Compound	Space group	System	Method	Remark	Net moment [μB/atom]	experiment
tetragonal Pd5MnP	P4/mmm, No. 123	on the lattice of MnNi5P	PBEsol	-	0.6	unstrained Pd5MnP (anti-CeCoIn5-type tetragonal, P4/mmm): saturation moment per atom = 0.5714 μB (powder, 2 K, isothermal magnetization)
Ba2EuSb2	P-3m1	-	PBEsol	-	1.4	-
cubic NpB12	Fm-3m, No. 225	-	HSE06	-	0.2	-
C15 Co2Ta	-	-	PBEsol	-	0.2	-
tetragonal Ni3Fe2V	P4/mmm, No. 123	+0.8% biaxial strain in the (001) plane	PBEsol	-	1.0	-
tetragonal Co3Fe	P4/mmm, No. 123	-	LDA	not the ground state; doubtful	0.0	-
Mn3Co2Ni7	Pmmm	at 12 GPa	r²SCAN	-	1.5	-
hexagonal CuCo	P-6m2, No. 187	at 2 GPa	LAK	-	0.9	-
monoclinic VZrTiTe6	Cm, No. 8	+1.6% biaxial strain in the (001) plane	r2SCAN+rVV10	-	0.2	-
monoclinic FeCrNa6Si2C2O14	Pm, No. 6	-	MGGAC	not the ground state	0.3	-
rhombohedral Zn3MnS2Te2	R-3m, No. 166	-	r²SCAN	-	0.6	-
tetragonal Zr2Pr2O5S2	I4/mmm, No. 139	-	HSE06	-	0.4	-
AgNi2IO6	R3	-2% biaxial strain in the (0001) plane	HISS	not the ground state	0.4	-
TaVSi6C8	Pm	-1.5% uniaxial strain along [100]	PBEsol	-	0.1	-
hexagonal CoTiGe	P-62m, No. 189	+0.8% uniaxial strain along [0001]	OFR2	-	0.1	-
Fe2BC3	Fmm2	-	PBEsol+SOC	-	0.7	-
monoclinic PdGd4O7	C2/m, No. 12	-	optPBE-vdW	-	2.3	-
monoclinic HfCrNaTe4	Cm, No. 8	spins alternating (001) planes	HSE06	-	0.0	-
tetragonal CoFeSc2	P4/mmm, No. 123	-	rMS-RPBEl	doubtful: the run may have ended in a false, metastable or unconverged electronic or spin state	0.0	-
B20 MnSi	-	at 15 GPa	v2-sregTM	-	0.5	MnSi (P213) at ambient pressure: saturation moment per atom = 0.2 μB (magnetization measurement)
tetragonal Fe2Pb3O4Cl2	I4/mmm, No. 139	-	BEEF-vdW	-	0.7	-
orthorhombic Cr2KF7	Cmmm, No. 65	-	r²SCAN	not the ground state	0.6	-
tetragonal CuMn4Hf5	P4/mmm, No. 123	-	HSE06	doubtful: the run may have ended in a false, metastable or unconverged electronic or spin state	0.7	-
tetragonal MnLaSi	P4/nmm, No. 129	-	LDA	-	0.6	saturation moment per atom = 0.08 μB (PbFCl type)
cubic MgCoRuZr	F-43m, No. 216	on the lattice of ZrRuCoAl	vdW-DF2	-	0.0	-
layered perovskite VSr2O4	-	-	OFR2	-	0.1	-
monoclinic Al2PtNiCo3Ti3	Cm, No. 8	-	BEEF-vdW	-	0.1	-
rhombohedral GaCr3Mn2S8	R-3m, No. 166	-	rev-vdW-DF2	not the ground state	1.3	-
triclinic Ni2Pt3Fe	P-1, No. 2	P-1 order	HSE06	-	1.1	-
orthorhombic CuMnSc2Ge4	Amm2, No. 38	-	v2-sregTM	-	0.2	-
U3O8	Cmmm	+2.25% biaxial strain in the (010) plane, other dimensions held	r²SCAN	-	0.2	-
orthorhombic FeMgLiO3	Imm2, No. 44	-1.5% uniaxial strain along [001]	LDA+U	-	0.0	-